Calculated properties

compound, symmetry, case, experiment, method, remark, result
CuAu-ordered copper indium telluride, P-4m2, under 2 GPa pressure, CuInTe2 (I-42d) at ambient pressure: band gap = 0.95 eV, PBEsol0, -, computed smallest direct gap 1.086 eV
TiNbAl2, Fm-3m, same cell size and shape as TiNbRu2, -, PBEsol, -, mean distance to the nearest neighbour 2.679 Å; mean distance from the Al site to its 8 nearest neighbours 2.679 Å
Ba2TaZrO6, P4/mmm, under 7.5 GPa pressure, -, r2SCAN, -, density of states within about 0.2 eV of the Fermi level 0.184 states/eV per atom
scandium(III) telluride (Sc2Te3), -, free-standing 2D crystal, -, HSE06, -, ionization potential 5.6 eV
In3GaS4, P3m1, -, -, HSE06@PBE, -, computed band gap 1.5 eV
NiCu2, Fm-3m, -, -, r2SCAN, -, formation energy 0.5 eV per atom
Hg2MgTe3, Imm2, -, -, PET-OMat-S (machine-learned potential), -, lowest optical phonon at the zone centre (negative if imaginary) 23.53 cm⁻¹
BaCaYBiO6, F-43m, -, -, PBE0@PBE, -, computed band gap 4.4 eV
stishovite (silica), -, under uniaxial strain of +1.5% in the [110] direction, -, PBEsol, -, mean transverse strain -0.139 %
ordered Mg0.5Zn0.5O, Cm, -, -, PBE, -, lattice constant a 11.87 Å; lattice constant b 3.303 Å; lattice constant c 5.677 Å; density 4.116 g/cm³; mean distance to the nearest neighbour 1.989 Å; β of the conventional cell 118.1 °
GeSiCSn, P3m1, "biaxially strained by +2.4% in the (0001) plane, cell otherwise fixed", -, PBEsol, doubtful: it includes the strain energy of another functional's geometry, energy relative to the unstrained cell 31.63 meV/atom
GdAu2Al, Pnma, -, -, PBE+U, -, net magnetic moment 0.0 μB per atom
SrCoOTe, Cmcm, -, -, PBEsol, -, formation energy -1.1 eV per atom
anti-CdCl2-type Cs2O, R-3m, at 4 GPa, -, r2SCAN, -, change in volume -17.59 %
SnGeSi2O8, Pmmm, under uniaxial strain of +1.6% in the [010] direction, -, rigid-ion Morse (force field), -, volume 10 Å³ per atom
lithium hexafluoromanganate(IV) (Li2MnF6), P4_2/mnm, (001) in-plane biaxial strain of -1.6%, -, RPBE, -, net magnetic moment 0.3 μB per atom
antimony tetroxide (SbO2), P4_2/mnm, same cell size and shape as BiO2, -, PBEsol, -, density of states within about 0.2 eV of the Fermi level 0.355 states/eV per atom
ordered CdSe0.5Te0.5, R3m, -, -, PBEsol, -, formation energy -0.5 eV per atom
Cd2SSe, P-4m2, "+3% biaxial strain in the (001) plane, other dimensions held", -, vdW-DF-cx, without LO-TO splitting, highest zone-center phonon frequency 226 cm⁻¹
CaLa2TiO6, P2_1/c, -, -, PBE0, -, computed smallest direct gap 5.802 eV
Fe3Ni2, Fmmm, (001) in-plane biaxial strain of +0.5%, "unstrained Fe0.6Ni0.4 (alloy, Fm-3m): saturation moment per atom = 1.78 μB (magnetisation)", LDA (VWN), -, net magnetic moment 1.6 μB per atom
ordered InP0.2As0.8, R3m, -, -, PBE+D4, -, volume 28 Å³ per atom
Co2NiSi6, C2/m, C2/m configuration, -, PBE, doubtful: it includes the strain energy of another functional's geometry, energy relative to the Immm order 1.048 meV/atom
cadmium chloride (CdCl2), Pbcn, -, CdCl2 (R-3m): volume = 24.94 Å³/atom (diffraction), PET-OMat-S (machine-learned potential), -, volume 26 Å³ per atom
ZrTiSn2S8, C2/m, (001) in-plane biaxial strain of -1.2%, -, PBEsol, -, "energy relative to the unstrained cell 2.361 meV/atom; mean in-plane stress, positive in tension -1.222 GPa"
ZrVRuSi2, I-4m2, -, -, PBEsol, -, computed band gap 0.0 eV
ferruccite (sodium tetrafluoroborate), Cmcm, sheared by +2.4% between the [010] and [001] axes, -, PBEsol, doubtful, hole mass (harmonic mean over directions) 6.706 m_e
CsCl-type ThBi, -, same cell size and shape as ThSb, -, PET-OMat-S (machine-learned potential), without LO-TO splitting, highest zone-center phonon frequency 110 cm⁻¹
Zn4GeSiO8, P3m1, -, -, rigid-ion Morse (force field), -, bulk modulus 115 GPa
In2GaP3, Imm2, -, -, GW (G0W0@PBE), -, computed smallest direct gap 1.546 eV
ordered HgSe0.4Te0.6, R3m, (001) in-plane biaxial strain of +2%, -, PBE, without LO-TO splitting, highest zone-center phonon frequency 147 cm⁻¹
Pb2BiNbO6, P4/mmm, under 4 GPa pressure, -, PBEsol, -, density of states within about 0.2 eV of the Fermi level 0.226 states/eV per atom